DFT results

r2SCAN meta-GGA gives a selenium-for-arsenic substitution in CoAsTe in #198 (1-in-16 replacement) an a-axis lattice constant of 5.994 angstrom, an average distance from the impurity site to the 4 nearest atoms of 2.486 angstrom and a lattice volume change on a per-atom basis of 0.267 %.

r2SCAN meta-GGA predicts that the (010) HfPt₃Pd₄ surface in #71 (9.9 Å thin film) has a work function Φ of 4.87 eV.

HSE06 hybrid DFT gives a strontium-for-barium substitution (12-fold site) in tI32-BaGe₃ (1-in-8 replacement) (remark: doubtful: it includes the strain energy of another functional's geometry) a substitutional energy of 0.27 eV.

optPBE-vdW gives the (001) Pb₈Te surface in #139 (10.0 Å thin film) (remark: doubtful: it includes the strain energy of another functional's geometry) a surface energy of 0.39 J/m^2.

When FeAl6 (Cmcm) is measured, a = 7.437 Å (diffraction, on the paper's own axes). r2SCAN meta-GGA gives FeAl₆ in #63 an a-axis lattice constant of 7.375 angstrom, a b of 6.411 angstrom and a c lattice constant of 8.686 angstrom.

TM gives a (11-20)-oriented surface of potassium calcium bromide (KCaBr₃) in #148 (7.6 Å thin film) (remark: doubtful: it includes the strain energy of another functional's geometry) a surface energy of 0.25 J/m^2.

SevenNet-l3i5 (machine-learned potential) predicts that Mn₂TiS₄ in #12 has a compression modulus of 67 GPa.

PET-OMat-S (machine-learned potential) gives HfZrVS₆ in #149 (remark: doubtful: it includes the strain energy of another functional's geometry) a formation enthalpy of -1.26 eV/atom.

r2SCAN meta-GGA predicts that a titanium-for-zirconium substitution in ZrMoO₄ in #141 (1-in-4 replacement) has an a-axis lattice constant of 4.974 angstrom, a c lattice constant of 9.950 angstrom, an average distance from the impurity site to the 8 nearest atoms of 2.117 angstrom and a lattice volume change on a per-atom basis of -2.171 %.

r2SCAN meta-GGA predicts that a (110)-cut slab of PdAuIn₂ (around 12 angstroms thick, outermost indium swapped out for copper) has a work function Φ of 4.77 eV.

r2SCAN meta-GGA gives BaSn₅Te₆ in #12 a formation enthalpy of -0.53 eV/atom.

PET-MAD-S 1.6 (machine-learned potential) gives the (010) Ca₄AuSnN₂ surface in #38 (3.5 Å thin film) (remark: doubtful: the cells may differ in a second way, such as a distortion that only some of them made, so their differences needn't come from the stated change) a surface energy of 0.88 J/m^2.

Experimentally, undoped ZnSe0.5Te0.5 (alloy, F-43m) has a band gap of 2.12 eV. r²SCAN+SOC gives an arsenic-for-tellurium substitution (site 2 of 2) in Zn₂SeTe in #25 (As doping level: 8.33%) a calculated largest energy gap near the Fermi level of 1.042 eV and a calculated ε(lowest unoccupied) − ε(highest occupied) of 0.000 eV.

optPBE-vdW gives a (10-10) film of TiCr2 (about 8 Å thick, with Fe for the outermost Cr) a magnetic moment per atom of 0.06 μB per atom.

r2SCAN meta-GGA gives TaNb3Ni2Si4 in Cm a ρ of 8.131 g cm⁻³, a nearest-neighbor distance averaged over all atoms of 2.412 angstrom, an a-axis lattice constant of 8.527 angstrom, a b of 5.032 angstrom, a c lattice constant of 7.251 angstrom and a β (conventional cell) of 115.2 °.

GGA-PBEsol predicts that La₃Y₆In₉Bi₂Te₁₆ in #1 (distant dopant pair) (remark: doubtful) has a pair binding energy (negative = bound) of 0.165 eV.

DFT-LDA gives Ca₃Mg₂Al in #65 a density of states N(E) averaged over approximately E_F ± 0.4 eV of 0.746 states/eV per atom.

r²SCAN+SOC predicts that an antimony-for-aluminum substitution in 211 MAX phase vanadium aluminum carbide (1-in-8 replacement) has a density of states N(E) averaged over approximately E_F ± 0.4 eV of 0.566 states/eV per atom.

HSE06 hybrid DFT predicts that Au₅Cu₃Sn₈ in #164 has a density of states N(E) averaged over approximately E_F ± 0.4 eV of 0.300 states/eV per atom.

HSE06 hybrid DFT gives Co₅CuGa₄ in #123 (remark: doubtful: the run may have ended in a false, metastable or unconverged electronic or spin state) a magnetic moment per atom of 0.59 μB per atom.

mBEEF gives a chlorine-for-sulfur substitution (site 2 of 2) in Y₄GaAsS₂ in #10 (1-in-8 replacement) a density of states N(E) averaged over approximately E_F ± 0.4 eV of 0.273 states/eV per atom.

CHGNet 0.3.0+D3(BJ) (machine-learned potential) gives ZnIn₆P₅As₂ in #5 (two dopants in close proximity) a pair binding energy (negative = bound) of 0.171 eV.

HSE06 hybrid DFT predicts that the (001) λ-manganese dioxide surface (8.0 Å thin film) (remark: not the ground state) has a magnetic moment per atom of 1.00 μB per atom.

DFT-LDA predicts that a neutral selenium monovacancy (next to 2 Sb and 1 Sc) in a sheet of ScSbSe₂Te (30-atom cell, chemical potentials of the pure elements) (remark: doubtful: it includes the strain energy of another functional's geometry) has a formation energy E_f of 2.17 eV.

PET-MAD-S 1.6 (machine-learned potential) gives the (100) surface of SrMg2PtGe in I4mm (8.8 Å film) a surface energy of 1.04 J/m^2.

HISS predicts that the (110) Y₈RuCu₂ surface in #12 (9.6 Å thin film) has a work function Φ of 2.97 eV.

r²SCAN+D3(BJ) gives a mercury-for-zinc substitution (site 1 of 4) in Cd₂Zn₄S₃Se₃ in #6 (1-in-8 replacement) a calculated largest energy gap near the Fermi level of 1.418 eV and a calculated ε(lowest unoccupied) − ε(highest occupied) of 1.418 eV.

r²SCAN+rVV10 predicts that Rh substituting for Zn in ZnTe in F-43m (1 in 16) has a substitutional energy of 2.00 eV.

PET-OMAD-S (machine-learned potential) predicts that a neutral zirconium monovacancy (12-fold site) in Zr₆GaBi₂ in #189 (27-atom cell, chemical potentials of the pure elements) has a formation energy E_f of 1.97 eV.

r2SCAN meta-GGA predicts that a (110)-cut slab of MgZrAg (roughly 12 angstroms thick, using the ordered phase's crystallographic axes, outermost silver atoms replaced by copper) has a magnetic moment per atom of 0.10 μB per atom.

HSE06 hybrid DFT gives ZnBi2MnO6 in R3 an a-axis lattice constant of 5.534 angstrom and a c lattice constant of 13.73 angstrom.

r2SCAN meta-GGA predicts that RbNaIrF6 in P312 has a maximum local spin moment of 0.610 Bohr magnetons.